Computed values

Task: estimate the r²SCAN result for GaAl2N3 (I4/mmm, No. 139) (-2.25% biaxial strain in the (100) plane) (remark: doubtful).
Answer: hole effective mass m_h* harmonically averaged over directions 0.602 m0

Q: What does PET-MAD-S 1.6 (machine-learned potential) give for TiNbN2 (P-3m1)?
A: The ΔH_f is -1.6 eV atom⁻¹.

Q: What does PBE give for WRhCo2 (P4/mmm, No. 123) (on the lattice of TaRhCo2)?
A: The magnetic moment per atom is 0.2 μ_B/atom.

Task: estimate the GW (G0W0 from PBE) result for ordered Si0.5Sn0.5 (P3m1, No. 156).
Answer: calculated E_g (direct) 0.911 eV

Q: What does PET-OMAD-S (machine-learned potential) give for ordered CdTe0.75Se0.25 (P-43m, No. 215)?
A: The polycrystalline shear modulus in the Voigt-Reuss-Hill approximation is 13.16 GPa, the isotropic Young's modulus in the Voigt–Reuss–Hill (VRH) scheme is 35.84 GPa, the Γ-point frequency of the computational cell's topmost phonon branch is 164.4 cm⁻¹, the ΔE_mix vs. F-43m CdTe and F-43m CdSe is 10.44 meV per atom, the VRH Poisson's ratio is 0.361 and the longitudinal wave velocity of the polycrystalline aggregate is 3.235 km/s.

Task: estimate the PBE result for Mo3Ag (Pm-3m, No. 221).
Answer: c44 149.8 GPa, VRH Poisson's ratio 0.325, longitudinal wave velocity of the polycrystalline aggregate 5.743 km/s, transverse sound velocity v_t of the polycrystalline aggregate 2.927 km/s and Debye temperature from elastic constants 388.4 K

Task: estimate the PBE result for TiMoC (P3m1, No. 156).
Answer: volume per atom 13 Å^3/atom

Q: What does PBE give for A15 Mo3Ge (on the lattice of Mo3Si) (remark: doubtful)?
A: The density of states N(E) averaged over approximately E_F ± 0.2 eV is 0.420 states/eV per atom.

Q: What does PBEsol+D3(BJ) give for Na2HgI4 (P-42m)?
A: The electron effective mass m* is 0.43 m0.

Task: estimate the PBEsol result for NaCl-type yttrium monoarsenide (remark: doubtful: differences from other cells or methods may come from unequal k-meshes, smearings or other settings).
Answer: direction-averaged CLTE at 300 K 10.09 10⁻⁶/K and macroscopic Grüneisen parameter at 300 K 1.514

Q: What does PBE give for rocksalt lithium bromide?
A: The VRH Poisson's ratio is 0.240, the longitudinal wave velocity of the polycrystalline aggregate is 3.716 km/s, the transverse sound velocity v_t of the polycrystalline aggregate is 2.175 km/s and the Debye temperature from elastic constants is 260.8 K.
In the lab, it shows a Poisson's ratio of 0.256 (298 K, isotropic value quoted from compiled elastic data), a longitudinal speed of sound of 3.62 km/s (at 298 K), a transverse speed of sound of 2.083 km/s (rock salt, 295 K, Hill average of single-crystal elastic constants, ultrasonic pulse) and a Debye temperature of 274 K (NaCl structure, from elastic constants, near 0 K).

Task: estimate the PBE result for Pt2Al3 (P-3m1) (at 5 GPa).
Answer: density of states N(E) averaged over approximately E_F ± 0.2 eV 0.177 states/eV per atom